Computed values

Crystal & Space group & System & Method & Result & experiment \\
\hline
orthorhombic IrAsS3 & Pnma & - & r2SCAN+rVV10 & density 5.65 g/cm³; energy above competing phases 27 meV/atom; cohesive energy 4.38 eV/atom & - \\
trigonal WNiCu2 & P-3 & - & r2SCAN meta-GGA & energy above competing phases 68 meV/atom; cohesive energy 5.06 eV/atom; states at Fermi level 0.48 per eV per atom & - \\
tetragonal ScFeC & P42/mmc & (001) slab & r2SCAN meta-GGA & work function 2.89 eV & - \\
trigonal Ti3NbMn6Al2 & P3m1 & double counting: fixed, bands: pbesol, kelvin: 600 & PBEsol+DMFT at 600 K with a fixed double counting & magnetic ions' share of the states at the poorer edge of the gap by DMFT, taken as 0 if there is no gap or a wide band sets it 0.00 % & - \\
orthorhombic CuMnO2 & Pnma & - & r2SCAN+U & density 5.38 g/cm³; energy above competing phases 9 meV/atom & CuMnO2 (crednerite, C2/m): density 5380 kg/m³ \\
La2Re3O9 & Imma & (411) surface & r2SCAN meta-GGA & surface energy 1.33 J/m² & - \\
Be6ZnC2N2 & R-3m & - & r2SCAN meta-GGA & magnetic moment 0.00 μB per atom & - \\
tetragonal LuTaRu4Sn2 & I41/amd & (102) slab & r2SCAN meta-GGA & surface energy 2.07 J/m² & - \\
BiSi2Se6 & P21 & - & r2SCAN+rVV10 & calculated band gap 1.50 eV & - \\
triclinic VMoCoAgZnSi & P1 & - & r2SCAN meta-GGA & energy above competing phases 94 meV/atom; states at Fermi level 0.51 per eV per atom & - \\
hexagonal Cs5NiPt3 & P-62m & - & r2SCAN meta-GGA & formation energy 0.10 eV per atom & - \\
hexagonal YPd3Bi3 & P63mc & - & r2SCAN+rVV10 & density 10.63 g/cm³; energy above competing phases 127 meV/atom; cohesive energy 4.12 eV/atom; states at Fermi level 0.44 per eV per atom & - \\
MgTiNi2 & Fm-3m & - & r2SCAN meta-GGA & volume 13.3 Å³ per atom & - \\
rhombohedral Mn2FeRuO6 & R-3 & - & r2SCAN+U & magnetic moment 0.20 μB per atom & - \\
orthorhombic boron nitride & Pmc21 & - & HSE06 hybrid DFT & calculated least direct gap 3.82 eV & BN (hexagonal (layered), P63/mmc): smallest direct gap 6.42 eV (film, 300 K, photocurrent excitation spectroscopy) \\
monoclinic Pd5Si2F2 & P21 & - & r2SCAN meta-GGA & density 7.20 g/cm³; energy above competing phases 82 meV/atom; cohesive energy 4.78 eV/atom; states at Fermi level 0.23 per eV per atom & - \\
cubic Sr2FeRuO6 & Fm-3m & - & r2SCAN meta-GGA & net moment per magnetic atom with spins free to turn 0.00 μB & - \\
orthorhombic ordered Cd0.5Zn0.5S & Pmc21 & - & HSE06 hybrid DFT & magnetic moment 0.00 μB per atom & - \\
Gd3O4 & P-31m & - & r2SCAN meta-GGA & magnetic moment 0.00 μB per atom & - \\
tetragonal Rb3LiMn2InF11 & P4/nmm & - & r2SCAN+U & formation energy -2.98 eV per atom & - \\
La3RuPb & P63/mmc & - & r2SCAN meta-GGA & bulk modulus 43 GPa & - \\
monoclinic Na2CrCl4 & P21/c & - & r2SCAN+U & largest atomic moment 3.46 μB; magnetisation 0.00 T; lead of parallel spins over the best other order -2 meV per magnetic atom & - \\
tetragonal HfNbMn4Al2 & P4/mmm & - & r2SCAN meta-GGA & density 7.40 g/cm³; energy above competing phases 50 meV/atom; cohesive energy 4.33 eV/atom; states at Fermi level 0.70 per eV per atom & - \\
triclinic Pd13Se2 & P-1 & - & r2SCAN meta-GGA & density 11.04 g/cm³; energy above competing phases 39 meV/atom; cohesive energy 3.97 eV/atom; states at Fermi level 0.81 per eV per atom & - \\